formula & space group & case & functional & remark & result & lab value \\
\hline
silicon tetrabromide & No. 217 & pressure: 2 GPa & DFT (LDA) & - & mean electron mass 0.99 electron masses & - \\
Ti$_{2}$S & No. 194 & - & mBEEF & - & volume 16 Å³ per atom & Ti2S (Pnnm): volume = 14.72 Å³/atom (diffraction) \\
VAuO$_{3}$ & No. 148 & - & DFT-r2SCAN & - & energy of formation -1.6 eV per atom & - \\
SnPb$_{7}$S$_{8}$ & No. 225 & - & mBJ & - & mean electron mass 0.21 electron masses & - \\
FeHgC$_{4}$N$_{4}$S$_{4}$ & No. 82 & - & DFT-r2SCAN & - & computed band gap 0.3 eV & - \\
ZnPd$_{3}$O$_{6}$ & No. 65 & -0.5% uniaxial strain parallel to [010] & DFT-HSE06 & - & onset of strong absorption (10 per μm) 2.690 eV; reflectance at 589 nm 28.87 %; refractive index at 589 nm 3.295; extinction coefficient at 589 nm 0.288; refractive index at 193 nm 1.815; extinction coefficient at 193 nm 1.319 & - \\
TaMo$_{2}$TiO$_{8}$ & No. 187 & - & rev-vdW-DF2 & - & energy of formation -2.3 eV per atom & - \\
Na$_{5}$PO$_{4}$Te & No. 129 & - & DFT-PBEsol & doubtful & hole mass (harmonic mean over directions) 1.624 m_e & - \\